Calculated properties

1. Rb2LaBiS4 (P2/m): HSE06 computed band gap 2.67 eV
2. VNiSi (#74): LDA computed band gap 0.00 eV
3. VRuGa (#107): HSE06 computed band gap 0.00 eV
4. ZrGeO4 (#65), -3% equibiaxial strain in (001): MS2 computed band gap 1.85 eV
5. Ba-I, -1.5% equibiaxial strain in (001): HSE06 computed band gap 0.00 eV; vs measured: unstrained Ba (bcc, Im-3m): band gap 0 eV (a metal, no gap)
6. GeSiN2O (#9): MVS computed band gap 4.96 eV
7. NaOsF6 (R-3m): HSE06 computed band gap 3.54 eV
8. ordered Ga0.25Al0.75N (#156): GLLB-SC computed band gap 5.29 eV; vs measured: Ga0.25Al0.75N (alloy, wurtzite, P63mc): band gap 5.25 eV (film, 300 K, deep-UV photoluminescence)
9. TiGeSi (#44): WC computed band gap 0.00 eV
10. SrMg2As2 (#164): vdW-DF-cx computed band gap 1.36 eV
11. wurtzite MgSe, -1% equibiaxial strain in (0001): GW (G0W0 from r2SCAN) computed band gap 4.57 eV; vs measured: unstrained MgSe (zinc blende, F-43m): band gap 4.05 eV (300 K)
12. CsBaCO3F (#187): PBEsol computed band gap 4.31 eV
13. BaY2O4 (#227), +1.5% equibiaxial strain in (110): r²SCAN computed band gap 3.84 eV
14. Ba3Y4O9 (#148), same cell size and shape as Ba3In4O9: PBE0-1/3 computed band gap 6.90 eV; vs measured: unstrained Ba3Y4O9 (R3): band gap 5.59 eV (powder, diffuse reflectance)
15. RuRhCdSn (#216): HSE06 computed band gap 0.00 eV
16. BaCd3Te4 (#65): HSE06 computed band gap 0.00 eV
17. MgB2O4 (Cccm): HSE06 computed band gap 7.63 eV
18. AlB2-type ZrB2: HSE12s+SOC computed band gap 0.00 eV
19. HfO2 (P-3m1): DD-r2SCANH computed band gap 7.33 eV; vs measured: HfO2 (phase not stated): band gap 5.65 eV (indirect)
20. Ba2PtI (#11): OFR2 computed band gap 0.00 eV
21. ThOI2 (#8): DD-RSH-CAM+SOC computed band gap 2.55 eV
22. Ca2MoO5 (#5): LDA+U computed band gap 3.24 eV
23. CdO (#225), -1.5% equibiaxial strain in (110): PBEsol computed band gap 0.00 eV; vs measured: unstrained CdO (Fm-3m): optical gap 2.3 eV
24. AgGa2Ge (#123), same cell size and shape as MgGa2Ge: r²SCAN (remark: doubtful: it relaxed to a cell whose proportions differ from the given one's by over 8%) computed band gap 0.00 eV
25. LaNiGe2Sn (I4mm): HSE06 computed band gap 0.00 eV
26. Hf3Sn (Pm-3m): HSE06 computed band gap 0.00 eV
27. Sc2AlN3 (#71): PBEsol0 computed band gap 2.11 eV
28. Hf3Fe2Ni (#123), +3% [100] uniaxial strain: WC computed band gap 0.00 eV
29. Ga2Al2P3Sb (C2), at 6 GPa: DD-RSH-CAM computed band gap 1.62 eV
30. LaLuCo2Si2 (#74), +1.2% [100] uniaxial strain: HSE06 (remark: doubtful) computed band gap 0.25 eV
31. YSb (#194): PBEsol computed band gap 0.00 eV
32. Ta3Ti2N5 (#187): r²SCAN computed band gap 0.00 eV